## WMoIrO9 (P4mm), at 6 GPa
PBE results
remark: doubtful: the average over energy may be far from the value at the Fermi level itself, and can even change the other way
density of states within about 0.4 eV of the Fermi level: 0.276 states/eV per atom

## ZrTi2SnTe8 (C2/m)
PBE+D3(BJ) results
density of states within about 0.4 eV of the Fermi level: 0.520 states/eV per atom

## Mn2Fe3Ni3 (Pmm2)
LDA results
remark: doubtful
magnetic moment: 0.58 μB per atom

## ordered Mg0.5Zn0.5O (Ima2), +1.5% [010] uniaxial strain
PBEsol results
longest distance from O to its first shell of neighbours: 1.994 Å
mean transverse strain: -0.535 %

## ordered Ga0.5Al0.5N (R3m)
PET-MAD-S 1.6 (machine-learned potential) results
formation energy: -1.15 eV per atom

## Cu2ZnSnSe4 (I-42m), -0.75% equibiaxial strain in (100)
PET-OMat-S+D3(BJ) (machine-learned potential) results
volume: 22.7 Å³ per atom
experiment: unstrained Cu2ZnSnSe4 (I-42m): volume = 22.93 Å³/atom (diffraction)

## shandite-type Ni3Sn2S2, at p = 5 GPa
MACE-MPA-0 (machine-learned potential) results
volume: 15.6 Å³ per atom
experiment: Ni3Sn2S2 (R-3m) at ambient pressure: volume = 16.19 Å³/atom (diffraction)

## Pb3SSe2 (P-3m1)
optB86b-vdW results
calculated band gap: 0.35 eV

## ordered Sn0.5Ge0.5 (P63mc)
LDA results
volume: 27.2 Å³ per atom

## Ba2FeNbO6 (P4/mmm), P4/mmm atomic arrangement with 33% mixed pairs
LDA+U results
remark: not the ground state
magnetic moment: 0.49 μB per atom

## AlB3N2Sb2 (Pmm2)
WC results
calculated band gap: 0.00 eV

## Li2CoGeO4 (P2/m)
r2SCAN results
largest spin moment on one atom: 2.633 μB

## TaNbN2 (Pmm2)
PBEsol results
remark: doubtful: it includes the strain energy of another functional's geometry
formation energy: -1.36 eV per atom

## Zr2SnPtS8 (C2/m)
PBE results
calculated band gap: 0.58 eV

## ordered Sc0.5Al0.5N (P3m1)
GW (G0W0 from PBE) results
calculated smallest direct gap: 4.529 eV

## PtNiSi2 (Pmc21), +3.6% [010] uniaxial strain
r2SCAN results
density of states within about 0.2 eV of the Fermi level: 0.276 states/eV per atom
energy relative to the unstrained cell: 10.01 meV/atom
uniaxial stress, positive in tension: 6.312 GPa

## ordered Hf0.5Ti0.5TaO4 (C222)
LDA results
remark: doubtful: it includes the strain energy of another functional's geometry
formation energy: -3.30 eV per atom

## TaMo (Cmmm), +1.5% equibiaxial strain in (100)
EAM (force field) results
volume: 16.9 Å³ per atom

## rhombohedral BiFeO3 (R3c), at p = 10 GPa
PBE0 results
calculated smallest direct gap: 4.106 eV
largest spin moment on one atom: 4.107 μB
experiment: BiFeO3 (R3c) at ambient pressure: ordered moment = 3.75 μB (for Fe)

## BaHfS2 (R3m)
MACE-MPA-0 (machine-learned potential) results
volume: 30.8 Å³ per atom

## hexagonal-diamond Ge, +1.2% equibiaxial strain in (0001)
LDA results
remark: without LO-TO splitting
highest zone-center phonon: 284 cm⁻¹
experiment: unstrained Ge (4-layer polytype, P63/mmc): highest zone-centre phonon = 299 cm⁻¹ (powder, Raman)

## Ga2AlP3 (Imm2)
PBE results
volume: 20.9 Å³ per atom

## rhombohedral Bi2Se3 (R-3m), (0001) plane strained biaxially by +3%, remaining dimensions unchanged
PBE+D3(BJ) results
remark: without LO-TO splitting
highest zone-center phonon: 166 cm⁻¹
experiment: unstrained Bi2Se3 (R-3m): highest zone-centre phonon = 172.5 cm⁻¹ (Raman)

## 8H-SiC, +3% equibiaxial strain in (10-10)
GFN1-xTB (tight binding) results
hole mass (harmonic mean over directions): 0.911 m_e
energy relative to the unstrained cell: 27.38 meV/atom
mean in-plane stress, positive in tension: 12.45 GPa
experiment: SiC (6H, P63mc): hole mass = 1 m_e (p-type, Hall measurements)